* δ-gallium selenide (space group No. 186): HSE06@PBE calculated min. direct gap 1.554 eV [measured: GaSe (P63mc): band gap = 3.5 eV (film, 1 layer, 77 K, scanning tunnelling spectroscopy)]